PBEsol+D3 predicts that rhombohedral PbSnI6 [R3, No. 146] (-0.8% [11-20] uniaxial strain) has a hole mass (harmonic mean over directions) of 1.043 m_e.

PBEsol gives rhombohedral CuSbTe2 (copper antimony ditelluride) [R-3m, No. 166] a density of 7.438 g/cm³, a mean distance to the nearest neighbour of 2.841 Å, a lattice constant a of 4.104 Å, a lattice constant c of 20.23 Å and a mean distance from the Cu site to its 6 nearest neighbours of 2.767 Å.

PBEsol predicts that orthorhombic RhPtCu2Al8 [C222, No. 21] has a density of states within about 0.4 eV of the Fermi level of 0.400 states/eV per atom.

In the lab, Sn0.25Ge0.75S (Pnma) shows a band gap of 1.4 eV (nanostructure, diffuse reflectance). HSE03 gives monoclinic ordered Sn0.25Ge0.75S [Pm, No. 6] (in the SnGe3Se4 lattice) a computed band gap of 1.79 eV.

PET-OMAD-S+D3(BJ) (machine-learned potential) gives monoclinic YSc3InN5 [Cm, No. 8] (ε_biax = +1% in the (010) plane) an energy relative to the unstrained cell of 2.912 meV/atom and a mean in-plane stress, positive in tension of 3.992 GPa.

GFN1-xTB (tight binding) predicts that trigonal WTiSSe3 [P3m1, No. 156] has a density of states within about 0.2 eV of the Fermi level of 0.263 states/eV per atom, a shear modulus (Hill average) of 16.50 GPa, a Young's modulus (Hill average) of 44.83 GPa, an elastic constant C11 of 132.4 GPa, an elastic constant C12 of 34.67 GPa and an elastic constant C13 of 20.04 GPa.

PBE predicts that ScInN2 [Cmmm] has a hole mass (harmonic mean over directions) of 0.481 m_e.

In experiments on Au (Fm-3m), the bulk modulus is 171 GPa (isothermal). PBE gives Au (gold) a bulk modulus of 142 GPa.

PBE+rVV10L predicts that tetragonal LuNbO4 (lutetium orthoniobate) [P-4m2, No. 115] (external pressure of 16 GPa) has a computed band gap of 1.27 eV.

MEAM (force field) predicts that Mn3Co3Ni4 [P4mm] (remark: without LO-TO splitting) has a highest zone-center phonon frequency of 288 cm-1.

LDA predicts that tetragonal In4GaNAs4 [I4mm, No. 107] (remark: without LO-TO splitting) has a highest zone-center phonon frequency of 572 cm-1.

rSCAN gives LuSbAs [C2] a density of states within about 0.4 eV of the Fermi level of 0.242 states/eV per atom.

LDA gives monoclinic Li2HfWO6 [C2, No. 5] (remark: doubtful: it includes the strain energy of another functional's geometry) a formation energy of -2.82 eV/atom.

PBE0@PBE gives monoclinic Ge4SSe2Te [Pm, No. 6] (+3.6% [100] uniaxial strain) a computed smallest direct gap of 1.926 eV.

PBE predicts that CsAgF3 perovskite [I4/mcm] has a density of states within about 0.2 eV of the Fermi level of 0.225 states/eV per atom.

PBEsol predicts that BC8 elemental tin has a density of states within about 0.2 eV of the Fermi level of 0.302 states/eV per atom.

r2SCAN predicts that tetragonal InGa3Al2N6 [P-4m2, No. 115] (ε_biax = -1.5% in the (001) plane) has a computed band gap of 1.75 eV.

Experimentally, unstrained BiSBr (Pnma) has a volume of 26.00 Å³/atom (diffraction). PET-OMAD-S+D3(BJ) (machine-learned potential) predicts that demicheleite-(Br) (bismuth thiobromide) (ε_biax = -4.5% in the (100) plane) has a volume of 23.6 Å³/atom.

Experimentally, Ge (Fd-3m) has a volume of 22.63 Å³/atom (diffraction). r2SCAN gives simple cubic germanium a volume of 19.2 Å³/atom.

GW (G₀W₀@LDA) gives marcasite-type osmium diphosphide a computed smallest direct gap of 0.706 eV.

LAK gives orthorhombic WPtO4 [Cmmm, No. 65] a density of states within about 0.2 eV of the Fermi level of 0.374 states/eV per atom.

SevenNet-0 (machine-learned potential) predicts that tetragonal Sr2RuNbO6 [P4/mmm, No. 123] (+1% [001] uniaxial strain) has a volume of 13.2 Å³/atom.

PBEsol gives MnNiP [P-62m] (+1.6% biaxial strain in the (10-10) plane) a computed band gap of 0.00 eV.

PBEsol gives tetragonal MnRu3 [P4/mmm, No. 123] (remark: doubtful) a lowest optical phonon at the zone centre (negative if imaginary) of 136.7 cm⁻¹.

HSE06@PBE predicts that monoclinic ordered Sn0.125Si0.875 [Pm, No. 6] (ε_biax = -1% in the (001) plane) has a computed band gap of 0.71 eV.

BLYP gives cubic Cs2NiAuF6 [Fm-3m, No. 225] (remark: doubtful) a density of states within about 0.2 eV of the Fermi level of 0.155 states/eV per atom and a spin polarisation near the Fermi level of 99.48 %.

r2SCAN+D3(BJ) gives gray arsenic an energy relative to the Pm-3m structure of -119.0 meV/atom.

HSE06@PBE predicts that tetragonal PbHfO2S [P4/mmm, No. 123] (external pressure of 12 GPa) has a computed smallest direct gap of 1.908 eV.

PBEsol gives rhombohedral TiTaC2 [R-3m, No. 166] (+0.8% [1-100] uniaxial strain) a lattice constant a of 3.116 Å, a lattice constant c of 30.16 Å, a density of 9.979 g/cm³, a mean distance to the nearest neighbour of 2.182 Å, a shortest distance from Ta to its first shell of neighbours of 2.193 Å and a longest distance from Ta to its first shell of neighbours of 2.223 Å.

PBEsol gives tetragonal Pb2ScTaO6 (lead scandium tantalum oxide) [P4/mmm, No. 123] (in the Ba2ScTaO6 lattice) a mean distance to the nearest neighbour of 2.160 Å and a mean distance from the Pb site to its 12 nearest neighbours of 2.912 Å.

PBE gives monoclinic NdLu2CrSe6 [P21/m, No. 11] a formation energy of -1.79 eV/atom.

LDA gives InGa5P3As3 [Cm] (-2.25% biaxial strain in the (001) plane, other dimensions held) a hole mass (harmonic mean over directions) of 0.173 m_e.